Simulation summary

* Cs₃LuBr₆ in No. 225, at p = 1.5 GPa: MACE-MPA-0 (machine-learned potential) volume 43 Å³/atom
* Ba2TiSnO6 in P4/mmm: SCAN volume 13 Å³/atom
* LaBiAl2O6 in Imm2: DFT-LDA volume 11 Å³/atom
* ordered Ba₀.₅Sr₀.₅TiO₃ in No. 38, at p = 8 GPa: DFT (PBEsol) volume 12 Å³/atom
* ZrNiAl in No. 189: SevenNet-0 (machine-learned potential) volume 16 Å³/atom
* TaP (tantalum phosphide) in No. 187: DFT (PBEsol) volume 16 Å³/atom
* ordered In₀.₅Ga₀.₅S₀.₅Se₀.₅ in No. 187: PBE+D3(BJ) volume 25 Å³/atom
* C (carbon) in No. 166, initial space group R3̄m, form 1: GFN1-xTB (tight binding) volume 9 Å³/atom; vs expt.: C (Fd-3m): volume 5.67 Å³/atom (293 K, diffraction)
* ZrPtSe₄ in No. 10, -1.5% [100] uniaxial strain: DFT-LDA volume 21 Å³/atom
* Al (aluminum), at p = 6 GPa: r2SCAN meta-GGA volume 15 Å³/atom; vs expt.: Al (Fm-3m) at ambient pressure: volume 16.41 Å³/atom (diffraction)
* ordered InP₀.₅As₀.₅ in No. 6: GFN1-xTB (tight binding) volume 27 Å³/atom
* RhNi₅Al₆ in No. 123: DFT (PBEsol) volume 12 Å³/atom